Computed values

NaNbS3 (R3c) | MACE-MPA-0+D3(BJ) (machine-learned potential) | lowest zone-centre optic mode frequency (negative when imaginary): 55.58 cm⁻¹
β-chromium orthophosphate | PBE+U | mean atomic volume: 10.9 Å³/atom [experimental value: CrPO4 (Imma): volume = 11.74 Å³/atom (diffraction)]
ordered Ta0.5Nb0.5Ru (P4mm, #99) | DFT-PBEsol | lattice parameter along the a axis: 3.030 Å | length of lattice vector c: 27.14 Å | calculated density: 12.69 g/cm3 | nearest-neighbor distance averaged over all atoms: 2.687 Å | shortest Ta–neighbor distance in the first coordination shell: 2.637 Å | longest Ta–neighbour distance in the first coordination sphere: 3.399 Å
C1 Fe11 Tb1 Ti1 (Imm2, #44) | DFT-PBE | mean atomic volume: 12.5 Å³/atom
BaSrHf2O6 (P4/mmm) | DFT-r2SCAN | average electron effective mass: 0.47 m0
Ga2TeSe, sheet, +1% uniaxial strain along a shortest lattice vector | PET-OMat-S (machine-learned potential) | E_strain: 0.612 meV atom⁻¹ | 2D uniaxial stress σ (positive in tension): 0.578 N/m
Mg2GeSiN4 (P21) | PET-OMat-S (machine-learned potential) | mean atomic volume: 11.4 Å³/atom
karelianite (divanadium trioxide), +3% [0001] uniaxial strain, lateral dimensions fixed | DFT-PBE | maximum atom-resolved spin moment: 1.084 μB | E_strain: 10.05 meV atom⁻¹ | σ (uniaxial, tension positive): 11.32 GPa [experimental value: unstrained V2O3 (R-3c): ordered moment = 1.2 μB (for V)]
Ni2OSe (R-3m) | SevenNet-l3i5 (machine-learned potential) (remark: without LO-TO splitting) | maximum zone-center phonon frequency (no LO-TO splitting): 331 cm⁻¹
Ca1 Mn1 S2 (I41/amd, #141) | DFT-r2SCAN (remark: doubtful) | hole effective mass (harmonic mean over directions): 0.670 m0
Ca1 Eu1 Mn4 P4 (P2/m, #10), biaxial ε∥ = +0.8%, (001) plane | DFT-PBE | lattice parameter along the a axis: 6.632 Å | b-axis lattice constant: 3.831 Å | length of lattice vector c: 6.768 Å | calculated density: 5.173 g/cm3 | nearest-neighbor distance averaged over all atoms: 2.398 Å | shortest Ca–neighbor distance in the first coordination shell: 2.909 Å
Cd3 In1 (Immm, #71), uniaxial strain ε = +1.6% along [100] | DFT-r2SCAN (remark: doubtful) | Fermi-surface average of vF: 12.84 10⁵ m/s
Al1 Sr5 Zn4 (P4/mmm, #123) | SevenNet-l3i5 (machine-learned potential) | Voigt–Reuss–Hill shear modulus: 13.01 GPa | E_VRH: 33.15 GPa | elastic tensor component C11: 36.57 GPa | elastic tensor component C12: 17.61 GPa | elastic tensor component C13: 18.49 GPa | elastic tensor component C33: 38.15 GPa
Al3 Mo2 (I4/mmm, #139) | DFT-PBE | elastic tensor component C33: 252.2 GPa | elastic tensor component C44: 93.27 GPa | direction-averaged ωp: 4.182 eV | unscreened plasma energy in the basal plane: 4.389 eV | intraband plasma frequency ωp (E ∥ c): 3.734 eV | direction-averaged ρλ: 12.79 10⁻¹⁶ Ω m²
C1 Hf4 N3 (C2/m, #12), C2/m configuration 2 prior to optimization | DFT (LDA) (remark: doubtful: it includes the strain energy of another functional's geometry) | ΔE relative to C2/m (form 1): -4.23 meV atom⁻¹
Bi1 Ga1 In2 O6 (R3, #146) | DFT-r2SCAN | enthalpy of formation: -1.70 eV atom⁻¹
Mg4 O7 Zn3 (Imm2, #44), biaxial ε∥ = +1%, (010) plane | rigid-ion Morse (force field) | mean atomic volume: 9.4 Å³/atom
Ta2WC3 (C2/m), -0.5% biaxial strain in the (001) plane | DFT-PBEsol | mean atomic volume: 10.6 Å³/atom
NaNO3 (nitrate of soda) (R3m, #160) | DFT-PBE | average electron effective mass: 1.81 m0
cubic HfO2 (Fm-3m) | MACE-MPA-0 (machine-learned potential) | mean atomic volume: 10.9 Å³/atom [experimental value: volume = 11.15 Å³/atom (diffraction)]
Au1 Pd2 (P-3m1, #164), fixed AuAg2 cell | DFT-PBEsol (remark: without LO-TO splitting) | maximum zone-center phonon frequency (no LO-TO splitting): 158 cm⁻¹
NbMoSe2Te2 (P3m1) | DFT (LDA) | density of electronic states g(E) within roughly 0.2 eV on either side of the Fermi level: 0.581 states/eV per atom
Ga1 In2 P3 (I-4m2, #119) | DFT-PBE | Debye temperature from elastic constants: 325.3 K
Ga1 Ge1 Ta3 V3 (R3, #146), external pressure of 20 GPa | MS2 | density of electronic states g(E) within roughly 0.2 eV on either side of the Fermi level: 1.359 states/eV per atom